Calculated properties

| compound | space group | system | theory | remark | result | experimental value |
|---|---|---|---|---|---|---|
| amorphous Al₀.₈Nb₀.₂O₁.₇/4H-SiC interface | - | - | r2SCAN | a learned potential made the glass | gate dielectric density 3.214 g/cm3; high-frequency dielectric constant of the insulator 2.945 | - |
| Ti₂IrPt | Cmmm | - | r2SCAN | - | Ir quadrupolar coupling magnitude 229 MHz; maximum iridium nuclear quadrupole resonance (NQR) frequency 115 MHz; Vzz at the Pt nucleus -9.54 ×10²¹ V/m²; Pt-site field-gradient asymmetry parameter 0.88 | - |
| Hf3SiO8 | I-42m | Mn on Hf's site, site 4d at 0 0.5 0.25 | r2SCAN with HSE06 band edges | - | transition level ε(-/2-) measured from the VBM 3.31 eV; transition level ε(-/2-) measured down from the CBM 3.01 eV | - |
| Ag2GeS3 | Cmc21 | on the r2SCAN structure | evGW0 | - | calculated smallest direct band-gap energy Eg,dir 2.17 eV | smallest direct gap 2.13 eV (powder, UV-vis diffuse reflectance) |
| low-cristobalite AlPO4 | C2221 | - | r2SCAN | signs depend on the cell's orientation | ionic contribution to the electro-optic coefficient r41 -0.21 pm/V; ionic contribution to the electro-optic coefficient r52 -0.11 pm/V; ionic contribution to the electro-optic coefficient r63 0.05 pm/V | - |
| RhSiTe | P2₁/c | - | r2SCAN with spin–orbit coupling | The undoped crystal's own electrons and holes change the coefficient by 10 μV/K or more up to 10¹⁸ per cm³ at 600 K and up to 10¹⁹ at 900 K, and the second set's often at heavier doping and lower temperature too. Those values hang on the gap, and on giving electrons and holes the same relaxation time. r2SCAN usually makes a gap too narrow. HSE06 gives these bands a gap of 0.95 eV | thermoelectric power of the undoped crystal along its lowest-resistivity direction at room temperature 366 μV/K | - |
| PrLuSe3 | Cmcm | on the r2SCAN+rVV10 structure | G0W0 from r2SCAN | 4f levels left out | calculated smallest direct band-gap energy Eg,dir 1.89 eV | - |
| tetragonal Si₃Ge(112) [diamond structure (110)]/cubic Bi₂Sn₂O₇(110) stack | - | - | r2SCAN+rVV10 | - | interface dipole potential step ΔV 0.19 eV | - |
| CrMnCo₂ | P4/mmm | - | r2SCAN | - | G 64.9 GPa; Young's modulus (Y) 169 GPa; Poisson ratio (ν) 0.30; elastic anisotropy index Aᵁ 7.1; B/G 2.18 | - |
| Ti₃CoIr₂GaAl₂ | Amm2 | - | r2SCAN | - | Vzz at the Ir nucleus 21.7 ×10²¹ V/m²; Ir-site field-gradient asymmetry parameter 0.19 | - |
| vanadium(III) sulfate | C2/c | at a temperature of 300 K | r2SCAN+U | - | lattice contribution to the thermal conductivity parallel to a 2.5 W/m-K; LTC along the b-axis 1.8 W/m-K; κL,c 2.7 W/m-K | - |
| Ba₂TiSnO₆ | Fm3̄m | n-type carriers | HSE06 with spin–orbit coupling | - | maximum power factor divided by relaxation time at room temperature with a Seebeck coefficient magnitude of at least 100 μV/K 8.0 ×10¹⁰ W/(m K² s) | - |
| Ba₂PdPt₂ | C2/c | - | r2SCAN | - | Vzz at the Pt nucleus 29.1 ×10²¹ V/m²; Pt-site field-gradient asymmetry parameter 0.98 | - |
| cubic perovskite cesium calcium fluoride | Pm3̄m | Caᵢ center, growth conditions giving the lowest defect formation energy | r2SCAN with HSE06 band edges | - | ΔHf (EF = E_VBM + Eg/2) -0.96 eV | - |
| Bi₈Te₉ | R3̄m | - | HSE06 with spin–orbit coupling | - | c-axis electrical conductivity per relaxation time σ/τ of the undoped material at room temperature 0.81 ×10¹⁸ per Ω m s; c-axis electrical conductivity per relaxation time σ/τ of the undoped material at 600 K 0.99 ×10¹⁸ per Ω m s; c-axis electrical conductivity per relaxation time σ/τ of the undoped material at 900 K 1.5 ×10¹⁸ per Ω m s | - |
| Rb2HgTeSe | P21/m | - | r2SCAN+rVV10 | - | Vzz at the Hg nucleus 55.0 ×10²¹ V/m²; Hg-site field-gradient asymmetry parameter 0.45; Hg quadrupolar coupling magnitude 514 MHz; maximum mercury nuclear quadrupole resonance (NQR) frequency 266 MHz | - |
| Sc₃Ir₂Pd | P4/mmm | - | r2SCAN | - | Vzz at the Ir nucleus 8.28 ×10²¹ V/m²; Ir-site field-gradient asymmetry parameter 0.00; Ir quadrupolar coupling magnitude 163 MHz; maximum iridium nuclear quadrupole resonance (NQR) frequency 81.6 MHz | - |
| hexagonal CuS(0001) on a trigonal HfS₂(0001) substrate | - | - | r2SCAN+rVV10 with HSE06 band edges | this method failed a lab check: a barrier's change between two metals on one substrate | ΦBn 0.25 eV; ΦBp 1.60 eV | - |
| V₅Pd₄Pt | P4/mmm | - | r2SCAN with spin–orbit coupling | - | magnetocrystalline anisotropy constant -0.78 MJ/m³; E_MAE -0.14 meV per magnetic atom | - |
| AuTi₄N₂S | P6̄m2 | 197Au Mössbauer parameters | r2SCAN | - | quadrupole splitting ΔEQ of Au -3.88 mm/s; Vzz at the Au nucleus -36.6 ×10²¹ V/m²; Au-site field-gradient asymmetry parameter 0.00 | - |
| calcium acid pyrophosphate | C2/c | at a temperature of 300 K | r2SCAN | - | median relaxation time of heat-carrying phonons 8.0 ps | - |
| MgTi3 | P-6m2 | - | r2SCAN | - | Curie-Weiss temperature θCW -0.51 K | - |
| Sr₂PtZn₃Al₄ | P4̄m2 | - | r2SCAN | - | elastic anisotropy index Aᵁ 0.49 | - |
| ordered Zr₀.₂Ti₀.₈Fe | P4/mmm | - | r2SCAN with spin–orbit coupling | - | m_orb(Zr) for M ∥ c -0.026 μB; orbital magnetic moment of zirconium with spins along the a axis -0.019 μB | - |